First-principles data

| Crystal | Space group | Case | Method | Remark | Result | expt. |
|---|---|---|---|---|---|---|
| YSbSe$_3$ | P2$_1$/m, monoclinic | Sb-on-Se antisite defect, 2e Wyckoff site, (x, y, z) = (0.42, 0.25, 0.34) | r2SCAN+rVV10 with HSE06 band edges | - | zero phonon line (electron capture at charge 0) 0.90 eV; relaxation energy (electron capture at charge 0) 0.22 eV; mean phonon energy (electron capture at charge 0) 18 meV; lower bound on the Huang Rhys factor (electron capture at charge 0) 12.5; classical barrier to nonradiative capture (electron capture at charge 0) 0.52 eV; emission peak if radiative (electron capture at charge 0) 0.68 eV | - |
| (201) ordered Bi$_2$Se$_{0.5}$S$_{2.5}$ surface | C2/m, monoclinic | terminated by a half layer of Se over S | r2SCAN+rVV10 | - | tensile surface stress averaged over directions 0.3 N/m | - |
| K$_2$LiAlH$_6$ | R-3m, rhombohedral | Mg substituting for Al, on the 3a site, fractional coordinates 0, 0, 0 | r2SCAN with HSE06 band edges | - | transition level above valence band (+1/-1) 1.31 eV; transition level below conduction band (+1/-1) 2.38 eV | - |
| HfNi$_2$Si$_2$ | I4/mmm, tetragonal | neutral vacant Ni site, under nickel-rich conditions | r²SCAN | - | unrelaxed formation energy 1.63 eV; change of net moment 0.0 μB | - |
| Pt$_{0.25}$Mo$_{0.75}$S$_2$ | R3m, rhombohedral | disordered solid solution | r2SCAN+rVV10 | The cell didn't keep the structure that is given, since its atoms lie 0.32 Å (rms) from their sites, so its values are those of a distorted form | mean lengths of the given structures bonds (Mo–S) 2.42 Å; mean lengths of the given structures bonds (Pt–S) 2.57 Å | - |
| La3Mg2Au3Tl | Amm2 | neutral Au vacancy, site 2a at 0 0 0.61, Au-rich | r²SCAN | - | unrelaxed formation energy 2.18 eV | - |
| (110) antifluorite Mg$_2$Ge surface | Fm-3m, cubic | terminated by Mg$_2$Ge over Mg$_2$Ge, from the bulk band edges | HSE06 | - | electron affinity 3.6 eV | - |
| B2 UAs | - | - | r²SCAN | - | site moments (U) 2.59 μB; site moments (As) -0.21 μB | UAs (NaCl type, Fm-3m): ordered moment = 2.2 μB (for U, type IA phase, below 63 K) |
| (100) BaBiO$_3$ surface | Pm-3m, cubic | terminated by a half layer of BiO$_2$ over BaO | r²SCAN | - | work function 4.8 eV | - |
| Ge$_4$Se$_9$ | Pca2$_1$, orthorhombic | F substituting for Se, on the 4a site, fractional coordinates 0.15, 0.34, 0.48 | r2SCAN+rVV10 with HSE06 band edges | - | unpaired electrons (charge +1) 0.00; unpaired electrons (charge 0) 1; unpaired electrons (charge -1) 0.00 | - |
| CrSe$_2$ | P6$_3$/mmc, hexagonal | - | r2SCAN+rVV10 | - | theoretical band gap 0.4 eV | CrSe2 (1H (trigonal prismatic) monolayer, P63/mmc): band gap = 0.75 eV (monolayer, film, nanostructure, scanning tunneling spectroscopy) |
| stannite-type Ag$_2$ZnSnS$_4$ | - | Zn-on-Ag antisite defect | HSE06 | further charges may be stable | transition level above valence band (+1/0) 1.32 eV; transition level below conduction band (+1/0) 0.02 eV | - |
| CuRhSiS4 | Imma | (101) surface, ending in half a plane of Si over Cu | r²SCAN | - | surface energy 0.9 J/m2 | - |
| MgIn2SnAs4 | I-42m | Sn vacancy, in the growth that favours it most | r2SCAN+rVV10 with HSE06 band edges | - | formation energy with Fermi level in mid gap 2.36 eV | - |
| CaSi2O5 | P-1 | Ca migration by the vacancy mechanism, charge: 2, path: the easiest | r2SCAN on a learned potential's paths | - | migration barrier 3.18 eV | - |
| ilmenite-type CuVO$_3$ | R-3, rhombohedral | vacant O site | r2SCAN with HSE06 band edges | further charges may be stable | emission width at 300 K (hole capture at charge +1) 0.25 eV | - |
| CsAgCl2 | Cmcm | Cs vacancy, in the growth that favours it most | r2SCAN+rVV10 with HSE06 band edges | further charges may be stable | formation energy with Fermi level in mid gap -0.07 eV | - |
| CdSbS2Cl | Pnma | O on Cl's site, in the growth that favours it most | r2SCAN with HSE06 band edges | further charges may be stable | formation energy with Fermi level at valence band top (charge +3) 0.38 eV; formation energy with Fermi level at valence band top (charge +2) 1.16 eV; formation energy with Fermi level at valence band top (charge -1) 2.48 eV | - |
| double perovskite NaLaMgTeO$_6$ | - | vacant O site, 2e Wyckoff site, (x, y, z) = (0.81, 0.25, 0.99) | HSE06 | further charges may be stable; By its imaginary polar vibration the perfect crystal would distort at 0 K, and these numbers are for the undistorted form | transition level above valence band (+2/0) 2.75 eV; transition level below conduction band (+2/0) 1.96 eV | - |
| (10-11) SrNi$_2$Ge surface | P6$_3$/mmc, hexagonal | terminated by a half layer of Ge over Ni | r²SCAN | - | tensile surface stress averaged over directions 0.5 N/m | - |
| monoclinic HfO$_2$ | - | F substituting for O | HSE06 | - | transition level above valence band (+1/0) 5.53 eV; transition level below conduction band (+1/0) 0.16 eV; transition level above valence band (0/-1) 5.65 eV; transition level below conduction band (0/-1) 0.04 eV | - |
| alpha-quartz SiO$_2$ | - | N substituting for O adjacent to interstitial Cu | HSE06 | - | binding energy (positive if they attract) (Fermi level at the valence band's top) -0.52 eV; binding energy (positive if they attract) (Fermi level at mid-gap) 2.32 eV; binding energy (positive if they attract) (between neutral defects) 5.04 eV | - |
| Ag$_3$Cu$_3$P$_2$S$_8$ | P1, triclinic | Ho substituting for Ag, on the 1a site, fractional coordinates 0.48, 0.3, 0.49 | r2SCAN with HSE06 band edges | - | emission width at 300 K (electron capture at charge +2) 0.32 eV | - |
| Mg4Ag2In5 | P2/m | (10-1) surface, ending in In over Mg | r²SCAN | - | surface energy 0.6 J/m2 | - |
| wurtzite AlN | - | Be substituting for Al | r²SCAN | - | transition level above valence band (0/-1) 0.52 eV | - |
| AgCdAlTe$_3$ | Cm, monoclinic | vacant Cd site, growth conditions most conducive to defect formation | r2SCAN+rVV10 with HSE06 band edges | further charges may be stable | formation energy with Fermi level in mid gap 0.31 eV | - |
| BiSb$_3$Te$_6$ | R3m, rhombohedral | vacant Te site, on the 3a site, fractional coordinates 0, 0, 0.91 | r2SCAN+rVV10 with HSE06 band edges | further charges may be stable | zero phonon line (electron capture at charge +1) 0.32 eV; relaxation energy (electron capture at charge +1) 0.18 eV; mean phonon energy (electron capture at charge +1) 10 meV; lower bound on the Huang Rhys factor (electron capture at charge +1) 16.8; classical barrier to nonradiative capture (electron capture at charge +1) 0.03 eV | - |
| SrPb$_2$P$_2$ | R-3m, rhombohedral | - | r2SCAN+rVV10 | - | layer thickness between outermost nuclei 6.70 Å; layer strain when freed -1.6 %; layer spacing in the crystal 9.39 Å; shortest contact between layers 3.71 Å | - |
| (10-1) BaMo$_3$O$_{10}$ surface | P2$_1$/c, monoclinic | terminated by 2 O over O, Mo, MoO, O, a half layer of O, Ba, O, Mo, 2 O, O, 2 O, O and Mo, pattern: 2 of 2 that end so, from the bulk band edges | HSE06 | - | ionization energy 9.5 eV | - |
| (100) Ca$_4$PtZn$_3$ surface | Pmm2, orthorhombic | terminated by Ca$_2$PtZn over Ca$_2$Zn$_2$ and, on the other side, terminated by Ca$_2$Zn$_2$ over Ca$_2$PtZn | r²SCAN | - | mean surface energy 0.77 J/m²; mean tensile surface stress averaged over directions 0.3 N/m | - |
| VCoNiRh | Pmmm | (111) surface, ending in VCoNiRh over VCoNiRh | r²SCAN | - | surface energy 2.3 J/m2 | - |
| AgBS2 | R3c | neutral Ag vacancy, Ag-rich | r²SCAN | - | formation energy 1.0 eV | - |